Computed values

Calculations on Si2TaTi in Pm (at p = 2.5 GPa) with PET-MAD-S 1.6 (machine-learned potential) (remark: doubtful: the cells may differ in a second way, such as a distortion that only some of them made, so their differences needn't come from the stated change) yield a volume of 15 Å³ per atom.
Calculations on Ge2Mg8SiSn in I4/mmm with HSE03 yield a calculated band gap of 0.3 eV.
With DFT-r2SCAN, we obtain for 33R-CSi a calculated band gap of 2.4 eV. Measurements on it find a band gap of 3.0 eV (33R, 4.2 K).
With MACE-MPA-0 (machine-learned potential), we obtain for CdGa2O4 in R3m a volume of 12 Å³ per atom.
With DFT (LDA), we obtain for Nb2O5 in Pmm2 (ε_biax = -1% in the (010) plane) a hole mass (harmonic mean over directions) of 1.881 m_e.
Calculations on GePd2Pt2Si3 in Pm with DFT-PBEsol (remark: doubtful: it includes the strain energy of another functional's geometry) yield a formation energy of -0.6 eV per atom.
Calculations on C7Hf6Ti in R-3m with DFT-r2SCAN yield a volume of 12 Å³ per atom.
Calculations on Mo3Te8W in Imm2 (under uniaxial strain of +1% in the [001] direction, other dimensions fixed) with rev-vdW-DF2 yield a mean distance to the nearest neighbour of 2.734 Å, a shortest distance from Mo to its first shell of neighbours of 2.733 Å and a longest distance from Mo to its first shell of neighbours of 2.741 Å.
Calculations on AlInO3 in R3m (ε_biax = -0.75% in the (10-10) plane) with HSE06@PBE yield a calculated smallest direct gap of 3.920 eV.
With DFT-PBEsol, we obtain for Mo2Ni in Fm-3m (at p = 3 GPa) a density of states within about 0.2 eV of the Fermi level of 1.239 states/eV per atom and a mean Fermi velocity of 3.647 10⁵ m/s.
Calculations on Mg2Sb2Sr in P-3m1 with PBE+D3(BJ) yield a mean electron effective mass of 0.29 electron masses.
With DFT (LDA), we obtain for Ba2N2Zn in I4/mmm (ε_biax = -3% in the (100) plane) a lowest optical phonon at the zone centre (negative if imaginary) of 45.13 cm⁻¹.
With SCAN, we obtain for Co3S4 in Fd-3m (remark: doubtful: it includes the strain energy of another functional's geometry) a formation energy of -0.5 eV per atom. Measurements on it find a formation enthalpy of -359.2 kJ/mol (298 K).
Calculations on Al4Ni3Pt in Pm with PET-OMat-S (machine-learned potential) (remark: without LO-TO splitting) yield a highest zone-center phonon frequency of 376 cm⁻¹.
Calculations on a 2D sheet of Br2Pb with LDA (VWN) yield a calculated band gap of 2.5 eV.
Calculations on CHf2N in Pmmm with TPSS yield a density of states within about 0.4 eV of the Fermi level of 0.220 states/eV per atom.
Calculations on NiPt2Ru in P4/mmm (at the lattice parameters of RuNiCu2) with LAK yield a calculated band gap of 0.0 eV.
Calculations on a 2D sheet of MoS4Se2Ti2 with PW91 (remark: doubtful) yield an electron affinity of 6.1 eV.
With DFT-PBEsol, we obtain for a sheet of WAsBr (+2% biaxial strain in its plane) (remark: doubtful) an ionization potential of 5.9 eV.
With DFT (LDA), we obtain for BGaN3Sc in P3m1 a hole mass (harmonic mean over directions) of 0.708 m_e.
With DFT-PBEsol, we obtain for H2KRb in P4/mmm a bulk modulus of 16 GPa.
Calculations on O6RuSr2Zr in I4/m with DFT-PBE yield a lattice constant a of 5.705 Å, a lattice constant c of 8.166 Å, a density of 5.792 g/cm³ and a mean distance to the nearest neighbour of 2.138 Å.
With DFT-PBE, we obtain for Cd4PTe2Br in Pmm2 (+1.6% uniaxial strain along [100]) a lattice constant a of 4.630 Å, a lattice constant b of 9.355 Å, a lattice constant c of 6.317 Å, a density of 4.950 g/cm³, a mean distance to the nearest neighbour of 2.661 Å and a shortest distance from Te to its first shell of neighbours of 2.778 Å.
Calculations on In2GaSb3 in P3m1 with DFT-r2SCAN (remark: without LO-TO splitting) yield a highest zone-center phonon frequency of 214 cm⁻¹.
Calculations on O9SnSr3Zr2 in P4/mmm (at the lattice parameters of Sr3Ti2SnO9) with DFT-r2SCAN yield a mean distance to the nearest neighbour of 2.139 Å and a mean distance from the Zr site to its 6 nearest neighbours of 1.990 Å.
Calculations on Li2CoMn3O8 in C2/m with PBE+U yield a net magnetic moment of 0.7 μB per atom.
Calculations on CdMgTe2 in P3m1 ([11-20] axis strained uniaxially by +3%) with PET-MAD-S 1.6 (machine-learned potential) yield an energy relative to the unstrained cell of 3.428 meV/atom and a uniaxial stress, positive in tension of 1.041 GPa.
Calculations on 2H-AgGaO2 in P63/mmc with DFT (LDA) yield a volume of 12 Å³ per atom. Experiment gives AgGaO2 (Pna21) a volume of 13.59 Å³/atom (293 K, diffraction).
Calculations on AuCu2 in P-3m1 with rev-vdW-DF2 yield a calculated band gap of 0.0 eV.
With GW (G0W0@PBE), we obtain for CuLiS in F-43m (at p = 8 GPa) a calculated smallest direct gap of 1.837 eV.
With Stillinger-Weber (force field), we obtain for a 2D sheet of MoTe4W (strained +0.75% along both in-plane axes) a lowest optical phonon at the zone centre (negative if imaginary) of 87.66 cm⁻¹.
Calculations on Nb2AsP in Cm (+1% uniaxial strain along [001]) with PET-OMat-S (machine-learned potential) yield an energy relative to the unstrained cell of 1.060 meV/atom and a uniaxial stress, positive in tension of 1.964 GPa.